How well do first-principles methods describe C14H8ClNO2 (P212121)?

Volume: calculated: rVV10 10.33 Å³/atom; r2SCAN+D3(BJ) 10.37 Å³/atom; DFT (LDA) 9.609 Å³/atom; r2SCAN+D4 10.46 Å³/atom | lab: 10.99 Å³/atom (294 K, diffraction)